Calculated properties

crystal, space group, case, experiment, theory, result
C18H16N2S2, "P21/c, no. 14", -, -, r2SCAN+rVV10, electron mass parallel to the b-axis 2.2 m_e; electron effective mass along a direction 3° from [100] 5.5 m_e; electron effective mass along a direction 3° from the reciprocal axis c* 13 m_e
Y4Mg7Ge6, C2/m, -, -, DFT (r2SCAN), d_NN(Mg–Ge) 2.59 angstrom; d_NN(Y–Ge) 2.99 angstrom
SrYb(OH)2Br2, P3m1, -, -, r2SCAN shifted to the HSE06 gap, "theoretical onset energy in excess of the band gap E_g 0.21 eV; E_onset (direct absorption, α = 10/μm) 3.51 eV; direct optical absorption coefficient α at λ = 589 nm 0.00 per μm; ideal solar cell efficiency for a 0.5 μm thick absorber with direct absorption only 12.0 %"
Na2TlInF6, R3, -, -, hybrid DFT (HSE06), theoretical direct gap E_g^dir 5.52 eV; theoretical band-gap energy (incl. SOC) 5.14 eV; theoretical lowest direct bandgap including spin-orbit interaction 5.42 eV
ScPt5As, P4/mmm, -, -, DFT (r2SCAN), theoretical band-gap energy (incl. SOC) 0.00 eV
Hf2SnB, R-3m, 119Sn Mössbauer spectrum, -, DFT (r2SCAN), δ(Sn) relative to CaSnO3 or SnO2 2.08 mm/s; quadrupolar splitting for Sn 2.76 mm/s; V_zz(Sn) -33.3 ×10²¹ V/m²; asymmetry parameter of the electric field gradient at Sn 0.00
BiO12Sr3V3, "C2/m, no. 12", -, -, DFT (r2SCAN), formation energy relative to the convex hull 77 meV per atom; E_coh 5.68 eV per atom; volumetric mass density 5.01 g/cm^3; formation energy E_f calculated with spin–orbit coupling (SOC) -2.714 eV per atom
GaLa2Pd2, "C2/m, no. 12", -, -, DFT (r2SCAN), unscreened Drude ħω_p 2.86 eV; lowest principal unscreened plasma frequency 2.18 eV; first (lowest) plasmon energy 12.17 eV; plasmonic FOM (−Re ε/Im ε) at 633 nm 0.53; solar energy absorption of an opaque layer 39 %; luminous transmittance of a 10 nm thick film 35 %
Co2NiY, "R-3m, no. 166", -, -, DFT (r2SCAN), elastic stiffness constant C11 214 GPa; elastic stiffness constant C12 117 GPa; elastic stiffness constant C13 74.2 GPa; elastic stiffness constant C33 215 GPa; elastic stiffness constant C44 42.1 GPa; elastic stiffness constant C14 7.5 GPa
C6H16F4N2Si, "P21, no. 4", -, -, hybrid DFT (HSE06), theoretical direct gap E_g^dir 8.41 eV; theoretical band-gap energy (incl. SOC) 8.25 eV
Fe4Pd15Zn, "P4/mmm, no. 123", -, -, DFT (r2SCAN), magnetisation μ_0M 0.73 T; electron spin polarisation at ε_F -40 %
Zr5Ru4Ir, P4/mmm, -, -, DFT (r2SCAN), Zr 4d contribution to N(E_F) in states per eV per Zr atom 0.27; Ru 4d contribution to N(E_F) in states per eV per Ru atom 0.29; Ir 5d contribution to N(E_F) in states per eV per Ir atom 0.47
Rh5Sc2Sn, "Pbam, no. 55", -, -, DFT (r2SCAN), worst-axis resistivity scaling figure of merit ρ_0 × λ 19.2 ×10⁻¹⁶ Ω m²
normal spinel lithium tetrachlorozincate, -, -, -, DFT (r2SCAN), average Li Bader charge 0.91 e; average Zn Bader charge 1.20 e; average Cl Bader charge -0.76 e
AcHLiP, "P4/nmm, no. 129", -, -, r2SCAN shifted to the HSE06 gap, "theoretical onset energy in excess of the band gap E_g 0.11 eV; E_onset (direct absorption, α = 10/μm) 2.25 eV; direct optical absorption coefficient α at λ = 589 nm 2.2 per μm; ideal solar cell efficiency for a 0.5 μm thick absorber with direct absorption only 28.4 %"
RhSn, "Pnma, no. 62", -, RhSn (P213): volume 16.90 Å³/atom (diffraction), DFT (r2SCAN), cell volume per atom 19 Å^3/atom
MnS8Ta3, "P63mc, no. 186", -, -, DFT (r2SCAN), Ta NQCC (absolute value) 997 MHz; highest ν_NQR(Ta) 210 MHz
Ti3AsTe3, P63/m, -, -, r2SCAN+rVV10, worst-axis resistivity scaling figure of merit ρ_0 × λ 109 ×10⁻¹⁶ Ω m²; spin polarization of the current -13 %
AgTeSe2, P4/mmm, -, -, r2SCAN+rVV10, 4d orbital population per Ag atom (occupied states) 9.8; mean energy of the filled silver 4d states measured from the Fermi level -3.71 eV; 5s orbital population per Te atom (occupied states) 1.9; mean energy of the filled tellurium 5s states measured from the Fermi level -11.73 eV; 5p orbital population per Te atom (occupied states) 3.6; mean energy of the filled tellurium 5p states measured from the Fermi level -3.96 eV
Pt2Sc3Si4, "C2/m, no. 12", -, -, DFT (r2SCAN), shear modulus 65.2 GPa; Young's modulus 168 GPa; Poisson's ratio ν 0.29; volumetric mass density 7.00 g/cm^3; bulk modulus B 128 GPa; A_U 0.43
Ba8HP5, "I-4, no. 82", -, -, r2SCAN+rVV10 shifted to the HSE06 gap, "n_∞ 2.79; high-frequency dielectric constant ε_∞ 7.79; RI at 589 nm 3.71; long-wavelength Δn 0.120; Δn(589 nm) 0.441; E_onset (direct absorption, α = 1/μm) 1.95 eV"
Mn2CrTe4, Imma, -, -, r2SCAN+rVV10, mean Bader atomic volume of manganese 13.1 Å³; mean Bader atomic volume of chromium 13.0 Å³; mean Bader atomic volume of tellurium 34.9 Å³
AlSc2, "P63/mmc, no. 194", -, -, DFT (r2SCAN), density of states at the Fermi level 0.91 per eV per atom
V3WIr4, Cmmm, -, -, DFT (r2SCAN), shear modulus 144 GPa; Young's modulus 374 GPa; Poisson's ratio ν 0.30; volumetric mass density 16.4 g/cm^3; bulk modulus B 305 GPa; A_U 0.88
AgHfNi4, "F-43m, no. 216", -, -, DFT (r2SCAN), unscreened Drude ħω_p 3.76 eV; first (lowest) plasmon energy 8.99 eV; plasmonic FOM (−Re ε/Im ε) at 633 nm 0.59; solar energy absorption of an opaque layer 37 %; luminous transmittance of a 10 nm thick film 26 %; avg. Im ε_inter for λ from 800 to 2500 nm 57
La2MgS3, P-3m1, -, -, DFT (r2SCAN), average La Bader charge 1.55 e; average Mg Bader charge 1.71 e; average S Bader charge -1.61 e
Rh2NbGa, P4/mmm, -, -, DFT (r2SCAN), d_NN(Rh–Ga) 2.58 angstrom; d_NN(Rh–Nb) 2.80 angstrom
K3NpO2F5, I41/amd, -, -, DFT (r2SCAN), net magnetization 0.1 μB per atom
HfO4V, "C2/m, no. 12", -, -, r2SCAN+U, V_zz(Hf) -11.1 ×10²¹ V/m²; asymmetry parameter of the electric field gradient at Hf 0.38; Hf NQCC (absolute value) 907 MHz; highest ν_NQR(Hf) 192 MHz; V_zz(V) 6.03 ×10²¹ V/m²; asymmetry parameter of the electric field gradient at V 0.50
MnTi2(PO4)3, R-3c, -, -, r2SCAN+U, average Mn Bader charge 1.63 e; average Ti Bader charge 2.35 e; average P Bader charge 3.91 e; average O Bader charge -1.50 e
CaPd2Zn4, "P42/mnm, no. 136", -, -, DFT (r2SCAN), mean Bader atomic volume of calcium 13.7 Å³; mean Bader atomic volume of palladium 22.5 Å³; mean Bader atomic volume of zinc 14.7 Å³
AgSeO3, C2/m, -, -, r2SCAN+rVV10, m_e* 2.00 m_e